First-principles data

LaSbIn2O6 (space group P-3m1) | MACE-MPA-0+D3(BJ) (machine-learned potential) | modulus of rigidity (Hill average): 47.16 GPa | aggregate Young's modulus Y (VRH): 125.4 GPa | single-crystal elastic constant C11: 183.3 GPa | single-crystal elastic constant C12: 99.08 GPa | single-crystal elastic constant C13: 92.69 GPa | single-crystal elastic constant C33: 169.2 GPa
mercury selenide (HgSe) (space group F-43m, No. 216), lattice fixed to that of HgS | Stillinger-Weber (force field) | modulus of rigidity (Hill average): 19.00 GPa | aggregate Young's modulus Y (VRH): 52.40 GPa | single-crystal elastic constant C11: 91.38 GPa | single-crystal elastic constant C12: 62.77 GPa | single-crystal elastic constant C44: 22.97 GPa | Poisson's ratio (Hill): 0.379; vs experiment: unstrained HgSe (F-43m): shear modulus = 14.8 GPa (isotropic average of measured elastic constants), C12 = 43.1 GPa (at 300 K, by pulse-echo sound-velocity measurements), C44 = 22.7 GPa (ultrasonic wave velocities), Poisson's ratio = 0.361 (isotropic average of measured elastic constants); unstrained HgSe (cubic, F-43m): C11 = 61 GPa
ordered GeS1.5Se0.5 (space group P3m1, No. 156) | PET-OMAD-S+D3(BJ) (machine-learned potential) | modulus of rigidity (Hill average): 29.18 GPa | aggregate Young's modulus Y (VRH): 72.94 GPa | single-crystal elastic constant C11: 149.1 GPa | single-crystal elastic constant C12: 51.51 GPa | single-crystal elastic constant C13: 18.59 GPa | single-crystal elastic constant C33: 46.21 GPa
Fe2Ru3Ni3 (space group Pmmm) | PET-OMat-S (machine-learned potential) | modulus of rigidity (Hill average): 99.36 GPa | aggregate Young's modulus Y (VRH): 257.8 GPa
copper(II) selenide (CuSe) (space group Fm-3m, No. 225) | PET-OMAD-S (machine-learned potential) | modulus of rigidity (Hill average): 23.36 GPa | aggregate Young's modulus Y (VRH): 65.42 GPa | single-crystal elastic constant C11: 195.2 GPa | single-crystal elastic constant C12: 66.49 GPa | single-crystal elastic constant C44: 9.93 GPa | Poisson's ratio (Hill): 0.400
CsCl-type AgLa | PET-OMat-S (machine-learned potential) | modulus of rigidity (Hill average): 19.05 GPa | aggregate Young's modulus Y (VRH): 50.47 GPa | single-crystal elastic constant C11: 74.16 GPa | single-crystal elastic constant C12: 34.91 GPa | single-crystal elastic constant C44: 18.68 GPa | Poisson's ratio (Hill): 0.325; vs experiment: C11 = 60.3 GPa (270 K, elastic constant measurement), C12 = 43.2 GPa (270 K, elastic constant measurement), C44 = 20.9 GPa (270 K, elastic constant measurement)
In3AsSb2 (space group Imm2, No. 44) | revPBE | modulus of rigidity (Hill average): 20.72 GPa | aggregate Young's modulus Y (VRH): 52.54 GPa | Poisson's ratio (Hill): 0.268 | H_V (empirical estimate): 3.128 GPa | longitudinal sound velocity v_l (polycrystalline): 3.543 km/s | polycrystalline shear wave velocity: 1.995 km/s
Co3PdPt2 (space group P3m1, No. 156) | EAM (force field) | modulus of rigidity (Hill average): 66.14 GPa | aggregate Young's modulus Y (VRH): 179.6 GPa | single-crystal elastic constant C11: 320.2 GPa | single-crystal elastic constant C12: 171.3 GPa | single-crystal elastic constant C13: 149.2 GPa | single-crystal elastic constant C33: 319.6 GPa
NbSe2F (space group P2_12_12_1, No. 19) | SevenNet-l3i5 (machine-learned potential) | modulus of rigidity (Hill average): 6.09 GPa | aggregate Young's modulus Y (VRH): 14.78 GPa | ΔE (vs. Amm2 phase): -83.68 meV per atom | Poisson's ratio (Hill): 0.213 | longitudinal sound velocity v_l (polycrystalline): 2.025 km/s | polycrystalline shear wave velocity: 1.223 km/s
In2GaAl3N6 (space group Cm, No. 8) | SevenNet-0 (machine-learned potential) | modulus of rigidity (Hill average): 84.19 GPa | aggregate Young's modulus Y (VRH): 216.8 GPa
LiNa2CuTe2 (space group P-6m2, No. 187) | DFT (PBEsol) | modulus of rigidity (Hill average): 17.70 GPa | aggregate Young's modulus Y (VRH): 44.16 GPa | single-crystal elastic constant C11: 84.62 GPa | single-crystal elastic constant C12: 32.12 GPa | single-crystal elastic constant C13: 14.36 GPa
2H-Si0.5Ge0.5 | GFN1-xTB (tight binding) | modulus of rigidity (Hill average): 37.97 GPa | aggregate Young's modulus Y (VRH): 97.61 GPa | ΔE (vs. Cm phase): 29.95 meV per atom